[SG4] alpha-YSF [P4/nmm], (100) surface, 3.7 Å film: ionisation energy = 6.34 eV
[DFT-HSE06] TiSiC₂ [P3m1], (112̄0) face, 6.5 Å film: ionisation energy = 4.56 eV
[DFT-PBEsol] RbAg₃Te₂ [C2/m], (1 1 0) face, 13.0 Å film: ionisation energy = 4.02 eV
[r²SCAN+SOC] CaAg2S2 [P-3m1], (11-20) surface, 8.3 Å film: ionisation energy = 4.82 eV
[MVS] K2CdSnS4 [I-42m], (100) surface, 15.4 Å film: ionisation energy = 6.59 eV
[optB86b-vdW] strontium zirconium oxide (SrZrO₃) [C2/c], (0 1 0) face, 10.0 Å film: ionisation energy = 4.78 eV
[BLYP] diarsenic trioxide (As₂O₃), nanosheet: ionisation energy = 5.85 eV
[HISS] Na₄GaI₅ [C2/m], (1 0 0) face, 13.1 Å film: ionisation energy = 5.78 eV
[HSE12] Ba₂GeNAs [P2₁/m], (0 1 0) face, 8.4 Å film: ionisation energy = 3.14 eV
[optPBE-vdW] zinc metasilicate (ZnSiO₃) [R3m], (112̄0) face, 7.8 Å film: ionisation energy = 7.26 eV
[DFT-HSE06] BaSnS₃ [Pnma], (0 0 1) face, 21.8 Å film: ionisation energy = 5.34 eV
[r²SCAN+rVV10] Pb₃SnS₄ [P2₁/m], (0 1 0) face, 8.3 Å film: ionisation energy = 4.77 eV
[DFT-HSE06] Ba₃In₂O₄S₂ [I4/mmm], (1 0 1) face, 12.7 Å film: ionisation energy = 5.17 eV
[DFT-PBEsol] ordered Rb₀.₄Na₀.₆Br [C2/m], (0 1 0) face, 6.7 Å film: ionisation energy = 5.34 eV
[DFT-HSE06] TlHF₂, (100) slab, about 9 Å thick (on the ordered crystal's own axes), with Br for the outermost F: ionisation energy = 7.64 eV
[TASK] Mg₂Pb₃S₃Se₂ [R3m], (112̄0) face, 6.0 Å film: ionisation energy = 4.54 eV
[SG4] Sr₂SnS₃ [C2/c], (0 0 1) face, 15.9 Å film: ionisation energy = 3.44 eV
[DFT (LDA)] SnPt₃S₈ [P2/m], nanosheet, 2 layers: ionisation energy = 6.31 eV
[DFT-r2SCAN] strontium titanium oxide (SrTiO₃) [R3̄], (101̄1) face, 13.3 Å film: ionisation energy = 4.95 eV; vs experiment: SrTiO3 (cubic perovskite, Pm-3m): ionisation energy 7.5 eV ((001) face, photoelectron spectroscopy)
[DFT-HSE06] KTlSe₂ [I4/mcm], (1 0 1) face, 13.2 Å film: ionisation energy = 5.48 eV
[TM] HfZrS₃Te [Pm], nanosheet, 1 layer (remark: doubtful): ionisation energy = 5.06 eV
[DFT-PBEsol] Sr2VN3 [C2/c], (001) surface, 12.2 Å film: ionisation energy = 3.96 eV
[DFT-HSE06] Mg₂RuH₆ [Fm3̄m], (1 1 1) face, 3.8 Å film: ionisation energy = 6.19 eV
[DFT-r2SCAN] La₂ZnPtO₆ [R3̄], (112̄0) face, 11.4 Å film: ionisation energy = 5.69 eV
[LAK] MgAgInSe₃ [Cm], (0 1 0) face, 6.4 Å film: ionisation energy = 5.76 eV
[DFT-r2SCAN] GaSF [Pnnm], sheet, 3 layers: ionisation energy = 8.83 eV
[HISS+SOC] Hg2Zn3S4Se [I-4m2], (100) surface, 7.9 Å film: ionisation energy = 6.54 eV
[DFT-r2SCAN] CsRbCd2P2 [P-3m1], (11-20) surface, 11.0 Å film: ionisation energy = 3.63 eV
[TASK] half-Heusler lithium magnesium nitride, (1 1 0) face, 3.5 Å film: ionisation energy = 3.03 eV
[rVV10] AlCl3 [R-3], sheet, 3 layers: ionisation energy = 7.99 eV
[DFT-r2SCAN] BiInO3 [R3c], (11-20) surface, 8.8 Å film: ionisation energy = 6.17 eV
[TASK] HfPt₃S₈ [C2/m], nanosheet, 1 layer: ionisation energy = 6.54 eV